DFT results

Crystal & Symmetry & Case & Functional & Remark & Result & lab value \\
\hline
BaZrN2 & I-42d & - & DFT (LDA) & doubtful: it includes the strain energy of another functional's geometry & formation energy -1.49 eV/atom & - \\
Ni$_{3}$Ti & Pmmn & at 15 GPa & DFT-r2SCAN & doubtful: the average over energy may be far from the value at the Fermi level itself, and can even change the other way & density of states within about 0.2 eV of the Fermi level 0.417 states/eV per atom & - \\
Mo$_{4}$Hf$_{5}$ & P-3m1 & - & DFT-PBEsol & - & bulk modulus 154 GPa & - \\
Ni$_{2}$Pt$_{5}$Co$_{2}$Pd & P2/m & - & DFT-r2SCAN & - & volume 13.7 Å³/atom & - \\
AgCN & R3m & +0.5% biaxial strain in the (11-20) plane & HSE06+D3 & - & lattice constant a 6.332 Å; lattice constant c 5.264 Å; density 3.668 g/cm³; mean distance to the nearest neighbour 1.452 Å; shortest distance from C to its first shell of neighbours 1.160 Å; longest distance from C to its first shell of neighbours 1.160 Å & unstrained AgCN (R3m): a = 5.99, c = 5.26 Å (295 K), density = 3.95 g/cm³ (given as specific gravity) \\
VCrO2 & R-3m & spins parallel & vdW-DF2 & - & largest spin moment on one atom 2.329 μB & - \\
SnZrBa$_{2}$O$_{6}$ & P4/mmm & - & rigid-ion Morse (force field) & - & lowest optical phonon at the zone centre (negative if imaginary) 96.56 cm⁻¹ & - \\
Zn$_{3}$HgBeSe$_{5}$ & C2 & Imm2 order with 20% unlike pairs & DFT-PBEsol & doubtful: it relaxed to a cell whose proportions differ from the given one's by over 8% & energy relative to the Imm2 order with 40% unlike pairs -1.414 meV/atom & - \\
Pb$_{2}$FeMn & P4/mmm & - & DFT-PBEsol & - & magnetic moment 1.57 μB/atom & - \\
Mn$_{2}$Ca$_{3}$N$_{4}$ & C2/m & spins ferromagnetic & vdW-DF-cx & - & density of states within about 0.4 eV of the Fermi level 0.527 states/eV per atom; spin polarisation near the Fermi level 1.09 %; largest spin moment on one atom 0.458 μB & - \\
SnGeSSe & P21/m & +2% biaxial strain in the (001) plane, other dimensions held & B3LYP & - & computed band gap 2.20 eV & - \\
Bi$_{2}$Sr$_{5}$OTe & P4/mmm & at 3 GPa & DFT-PBEsol & - & hole mass (harmonic mean over directions) 0.147 m_e & - \\
GaCuTe$_{2}$ & Pm & -1.6% biaxial strain in the (001) plane & r²SCAN+D3(BJ) & - & density of states within about 0.2 eV of the Fermi level 0.033 states/eV per atom; energy relative to the unstrained cell 3.584 meV/atom; mean in-plane stress, positive in tension -1.388 GPa & - \\
ZnMg$_{2}$S$_{2}$Se & I4mm & - & DFT-HSE06 & - & computed band gap 2.08 eV & - \\
Al3B2Sb5 & I-4m2 & -3% biaxial strain in the (001) plane & DFT-r2SCAN & - & energy relative to the unstrained cell 17.52 meV/atom; mean in-plane stress, positive in tension -3.955 GPa & - \\
VZr$_{6}$Sb$_{2}$ & P-62m & - & DFT-r2SCAN & - & bulk modulus 111 GPa & - \\
USbAsO$_{6}$ & - & 2D slab, +2% biaxial strain in its plane & HISS & doubtful & ionization potential 7.40 eV & - \\
AuMo$_{2}$Se$_{4}$ & Fd-3m & - & DFT (LDA) & not the ground state; doubtful & formation energy -0.08 eV/atom & - \\
BaAuBiS3 & P21/m & - & MACE-MPA-0 (machine-learned potential) & - & bulk modulus 45 GPa & - \\
Ba$_{2}$BO$_{3}$Br & P321 & - & DFT-r2SCAN & - & formation energy -2.90 eV/atom & - \\
Au$_{3}$ZrSr$_{2}$Sb$_{4}$ & P-4m2 & - & DFT-r2SCAN & - & formation energy -0.62 eV/atom & - \\
WPO$_{4}$F & C2/c & - & DFT-PBEsol & - & formation energy -2.03 eV/atom & - \\
shandite-type In$_{2}$Ni$_{3}$Se$_{2}$ & - & +0.5% uniaxial strain along [1-100] & DFT (LDA) & - & density of states within about 0.2 eV of the Fermi level 0.554 states/eV per atom & - \\
C$_{10}$H$_{2}$I$_{2}$O$_{2}$S$_{2}$ & P2$_{1}$/c & at 6 GPa & optB88-vdW & - & hole mass (harmonic mean over directions) 2.693 m_e & - \\